Calculated properties

Ti<sub>10</sub>Mn<sub>8</sub>FeRu (space group I4/mmm, no. 139) | DFT (r2SCAN) (remark: doubtful) | cell volume per atom: 14 Å³ per atom
CsSnBiI<sub>5</sub>Br (space group Cc, no. 9) | PET-OMAD-S+D3(BJ) (machine-learned potential) | cell volume per atom: 38 Å³ per atom
In<sub>2</sub>GaAl<sub>2</sub>BAs<sub>6</sub> (space group Cm, no. 8) | hybrid DFT (HSE06) | cell volume per atom: 23 Å³ per atom
δ2-MoN | PET-MAD-S 1.6 (machine-learned potential) | cell volume per atom: 10 Å³ per atom [experimental value: MoN (P63mc): volume 10.01 Å³/atom (diffraction)]
Ba2Au5Sb3 (space group P-4m2) | PET-OMat-S (machine-learned potential) | cell volume per atom: 28 Å³ per atom
Ti4SiN2 (space group Cmcm) | DFT (PBEsol) | cell volume per atom: 12 Å³ per atom
AgCu<sub>2</sub>Al<sub>4</sub> (space group Fmm2, no. 42) | hybrid DFT (HSE06) | cell volume per atom: 15 Å³ per atom
Mg3Cd5Si4 (space group P-43m) | DFT-LDA | cell volume per atom: 20 Å³ per atom
W2ReS5Se (space group Cm) | rev-vdW-DF2 | cell volume per atom: 18 Å³ per atom
MgLa<sub>2</sub>VO<sub>6</sub> (space group R-3, no. 148) | DFT (r2SCAN) | cell volume per atom: 12 Å³ per atom
Au (space group C2/m, no. 12) | DFT (PBEsol) | cell volume per atom: 17 Å³ per atom [experimental value: Au (Fm-3m): volume 16.96 Å³/atom (diffraction)]
Li2Al2SeTe3 (space group C2) | DFT (r2SCAN) | cell volume per atom: 28 Å³ per atom